Calculated properties

sodium antimonide (No. 225), lattice parameters set to Na$_3$As values by PBEsol → mean nearest-neighbor separation 3.071 Å, avg. NN distance at the Sb site (8 neighbors) 3.071 Å
ZrVW (Imma), -1.5% biaxial strain in the (001) plane, other dimensions held by PET-MAD-S 1.6 (machine-learned potential) → E$_{strain}$ 8.217 meV atom⁻¹, ⟨σ$_∥$⟩ (tension positive) -5.134 GPa
Zr$_4$AlN$_3$ (No. 194) by PBE → near-Fermi-level density of states (DOS, window half-width ≈ 0.4 eV) 0.272 states/eV per atom
Li2ZrTeO6 (R3), -0.8% biaxial strain in the (0001) plane by LDA+SOC → E$_{strain}$ 0.963 meV atom⁻¹, ⟨σ$_∥$⟩ (tension positive) -1.895 GPa
Ti$_2$TaC$_2$N (No. 107) by PET-OMat-S (machine-learned potential) → atomic volume 10.4 Å^3/atom
Ba$_2$Ag$_2$PBi (No. 187) by SevenNet-0 (machine-learned potential) → G$_{VRH}$ 13.98 GPa, isotropic Young's modulus in the Voigt–Reuss–Hill (VRH) scheme 37.46 GPa, elastic constant C$_{11}$ 66.03 GPa, elastic constant C$_{12}$ 44.02 GPa, elastic constant C$_{13}$ 23.16 GPa, elastic constant C$_{33}$ 49.82 GPa
WMo (Cmme), -1.5% biaxial strain in the (001) plane by PBEsol → lattice parameter a 3.090 Å, lattice parameter b 4.376 Å, unit-cell parameter c 9.009 Å, density ρ 15.25 g/cm3, mean nearest-neighbor separation 2.679 Å, minimum first-shell distance around W 2.679 Å
Cr$_2$O$_2$Se (No. 109), at a pressure of 4.5 GPa by PBEsol → atomic volume 12.7 Å^3/atom
B$_3$P$_2$N (No. 36) by r²SCAN → density ρ 3.098 g/cm3, mean nearest-neighbor separation 1.776 Å, lattice parameter a 3.005 Å, lattice parameter b 15.58 Å, unit-cell parameter c 4.964 Å, avg. NN distance at the N site (4 neighbors) 1.708 Å
NbPO5 (C2/c) by WC → electron band mass 0.84 m_0
Li2ScTaRh4 (R-3m) by MACE-MPA-0 (machine-learned potential) (remark: without LO-TO splitting) → highest Γ-point phonon frequency 438 cm^-1
RbBe$_2$BO$_3$F$_2$ (No. 155), lattice parameters set to KBe$_2$BO$_3$F$_2$ values by PBEsol → calculated smallest direct gap 6.398 eV [lab value: unstrained RbBe2BO3F2 (R32): optical gap = 8.18 eV (UV absorption edge)]
GeSi$_6$C$_7$ (No. 160), at a pressure of 3 GPa by rev-vdW-DF2 → atomic volume 10.9 Å^3/atom
ZrTaSiN (No. 160) by PBE → ΔH$_f$ -0.82 eV per atom
γ-TiFeH$_2$ (No. 65), initial space group Cmmm by PBE → near-Fermi-level density of states (DOS, window half-width ≈ 0.2 eV) 0.659 states/eV per atom, spin polarization ratio near the Fermi energy -8.68 %, maximum atom-resolved spin moment 0.545 Bohr magnetons
Ba$_2$LaNbO$_6$ (No. 25) by r²SCAN (remark: doubtful: it includes the strain energy of another functional's geometry) → ΔH$_f$ -3.17 eV per atom
CrPtTe$_4$ (No. 10) by LDA → near-Fermi-level density of states (DOS, window half-width ≈ 0.2 eV) 0.408 states/eV per atom, spin polarization ratio near the Fermi energy 22.07 %, maximum atom-resolved spin moment 2.739 Bohr magnetons
Sn3SiO8 (Cmmm) by PBE → longest O bond length in the first coordination shell 2.072 Å
YGaAl$_2$N$_4$ (No. 111) by PBEsol → lattice parameter a 4.601 Å, unit-cell parameter c 4.679 Å, density ρ 4.505 g/cm3, mean nearest-neighbor separation 1.970 Å, minimum first-shell distance around Ga 1.999 Å, longest Ga bond length in the first coordination shell 1.999 Å
Fe$_2$PtNi$_2$ (No. 166) by MACE-MPA-0 (machine-learned potential) → minimum optical phonon frequency ω$_{min}$ at the Γ point (imaginary modes negative) 54.58 cm^-1
Hf2Ti3O10 (R-3m) by PBE → ΔH$_f$ -3.04 eV per atom
PrBiTe2Cl2 (P4mm), +1% uniaxial strain along [110] by r²SCAN → magnetic moment 0.33 μB per atom
Li$_2$TaNbO$_6$ (No. 148) by r²SCAN → calculated smallest direct gap 3.380 eV
Sn$_2$SSe (No. 38) by r2SCAN+rVV10 → electron band mass 0.19 m_0
AgAlO2 (P63/mmc), +1.5% biaxial strain in the (0001) plane, other dimensions held by PBE+D3(BJ) → E$_{strain}$ 5.624 meV atom⁻¹, ⟨σ$_∥$⟩ (tension positive) 5.054 GPa
GaNiO$_3$ (No. 148) by revTPSS (remark: not the ground state; doubtful: the run may have ended in a false, metastable or unconverged electronic or spin state) → near-Fermi-level density of states (DOS, window half-width ≈ 0.2 eV) 0.697 states/eV per atom, maximum atom-resolved spin moment 0.825 Bohr magnetons
Tl5AlBi6 (I4/mmm) by PET-OMAD-S (machine-learned potential) → minimum optical phonon frequency ω$_{min}$ at the Γ point (imaginary modes negative) 21.96 cm^-1
cooperite (platinum(II) sulfide), +2% equibiaxial strain in (001), other strain components zero by SevenNet-0 (machine-learned potential) → minimum optical phonon frequency ω$_{min}$ at the Γ point (imaginary modes negative) 69.24 cm^-1
selenium (No. 152), -0.8% (0001) biaxial strain by HSE06@PBE → calculated smallest direct gap 1.000 eV [lab value: unstrained Se (P3221): smallest direct gap = 1.95 eV (at an unstated temperature)]
BePbSeS (No. 25), lattice parameters set to BeCdSeS values by PBEsol → mean nearest-neighbor separation 2.227 Å, avg. NN distance at the Pb site (4 neighbors) 2.702 Å
AlBNAs (No. 25) by PBE (remark: doubtful: it includes the strain energy of another functional's geometry) → ΔH$_f$ -0.18 eV per atom
CoCu (No. 187) by PBE → magnetic moment 0.81 μB per atom